DFT (PBEsol) gives HfTi2N3 in Immm a V/N of 10.1 Å3/atom.

MEAM (force field) predicts that MgAl7 in P-6m2, #187 has a V/N of 17.4 Å3/atom.

PBEsol+D3(BJ) gives chalcopyrite magnesium silicon phosphide a V/N of 20.2 Å3/atom. In the lab, it shows a volume of 20.65 Å³/atom (diffraction).

MACE-MPA-0 (machine-learned potential) gives Fe4Ni in C2/m, #12 a V/N of 11.8 Å3/atom.

DFT (PBEsol) predicts that Hf4C3N in Pm-3m, #221 has a V/N of 12.0 Å3/atom.

PET-OMat-S (machine-learned potential) predicts that KLiHfN2 in P-4m2, #115 has a V/N of 17.5 Å3/atom.

SevenNet-l3i5 (machine-learned potential) gives HfTiN in Pmn2_1, #31 a V/N of 13.9 Å3/atom.

r2SCAN meta-GGA predicts that HfZrCN in R3m, #160 has a V/N of 12.3 Å3/atom.